Computed values

| Compound | Space group | Case | measured | Method | Calculated band gap Eg [eV] |
|---|---|---|---|---|---|
| wakefieldite (yttrium orthovanadate) | - | - | band gap 3.8 eV (zircon, single crystal, optical absorption and reflectance) | r2SCAN+D3(BJ) | 3.3 |
| tetragonal AgLaMg4 | P4/mmm | at the lattice parameters of Mg4ScAg | - | SCAN+rVV10 | 0.0 |
| orthorhombic Zn3STe2 | C222 | - | - | r2SCAN0+SOC | 1.9 |
| cubic AuNbTaHf | F-43m | - | - | PBEsol+DMFT | 0.0 |